Computed values

With r²SCAN+rVV10, we obtain for PtICl [P-1] a volume of 28.6 Å³ per atom.

Calculations on zincblende germanium carbide with r²SCAN yield a volume of 11.9 Å³ per atom.

Calculations on Bi<sub>4</sub>SnS<sub>7</sub> (bismuth tin sulfide) [P-3m1] with HSE06+D3 yield a volume of 24.5 Å³ per atom.

With r²SCAN+rVV10, we obtain for Zr<sub>10</sub>Sn<sub>7</sub> intermetallic [P-31m] a volume of 22.5 Å³ per atom.

With HSE, we obtain for BiZrO<sub>4</sub> (bismuth zirconium oxide) [P-1] a volume of 13.2 Å³ per atom.

Calculations on stillwellite-type barium borophosphate with HSE yield a volume of 12.9 Å³ per atom. In the lab, BaBPO5 (P3221) shows a volume of 12.75 Å³/atom (diffraction).

Calculations on lanthanum metal (La) [P-3m1] (spin-unpolarized) with r²SCAN yield a volume of 37.8 Å³ per atom. Measurements on La (Fm-3m) find a volume of 37.30 Å³/atom (diffraction).

Calculations on Gd<sub>3</sub>Pd<sub>4</sub>Si<sub>4</sub> (gadolinium palladium silicide) [Immm] with r²SCAN+rVV10 yield a volume of 17.9 Å³ per atom.

With r²SCAN, we obtain for Pm<sub>4</sub>HgSe<sub>3</sub> (promethium mercury selenide) [I4/mmm] a volume of 27.1 Å³ per atom.

Calculations on TiSn<sub>3</sub>O<sub>8</sub> (titanium tin oxide) [Immm] with r²SCAN yield a volume of 11.7 Å³ per atom.

Calculations on Ba<sub>2</sub>SiSe<sub>4</sub> [P2<sub>1</sub>/m] with r²SCAN yield a volume of 30.9 Å³ per atom.

Calculations on B19′ ZrCu with r²SCAN+rVV10 yield a volume of 17.2 Å³ per atom.

With r²SCAN+rVV10, we obtain for Zr<sub>2</sub>Se (zirconium selenide) [Pnnm] a volume of 20.1 Å³ per atom. Measurements on it find a volume of 19.91 Å³/atom (diffraction).

Calculations on Li<sub>2</sub>CdGe (lithium cadmium germanide) [Fm-3m] with r²SCAN+rVV10 yield a volume of 16.0 Å³ per atom.

Calculations on thallium(I) metavanadate (TlVO<sub>3</sub>) [Pbcm] with HSE yield a volume of 17.6 Å³ per atom.

With r²SCAN, we obtain for CoPd2Te2 [Ibam] a volume of 18.4 Å³ per atom.

With r²SCAN+U+rVV10, we obtain for monoclinic zinc tungsten oxide a volume of 10.8 Å³ per atom. Experimentally, it has a volume of 11.03 Å³/atom (diffraction).

With r²SCAN, we obtain for Ca<sub>2</sub>GaGeN [P2<sub>1</sub>/m] a volume of 21.7 Å³ per atom.

Calculations on zinc orthosilicate-II with r²SCAN yield a volume of 11.3 Å³ per atom. When Zn2SiO4 (R-3) is measured, the volume is 12.46 Å³/atom (diffraction).

With GGA-PBEsol, we obtain for ScZr2N [P63/mmc] a volume of 17.8 Å³ per atom.

With r²SCAN, we obtain for CsCdInF6 [Pnma] (no spin) a volume of 18.0 Å³ per atom.

Calculations on Ti<sub>3</sub>V<sub>3</sub>C (titanium vanadium carbide) [Fd-3m] with r²SCAN yield a volume of 13.7 Å³ per atom.

Calculations on Na<sub>2</sub>Zn<sub>3</sub>SnAs<sub>4</sub> (sodium zinc tin arsenide) [Cm] with r²SCAN yield a volume of 22.5 Å³ per atom.

With r²SCANh, we obtain for Bi<sub>16</sub>Mg<sub>7</sub>PtO<sub>48</sub> (bismuth magnesium platinum oxide) [Fmmm] a volume of 12.7 Å³ per atom.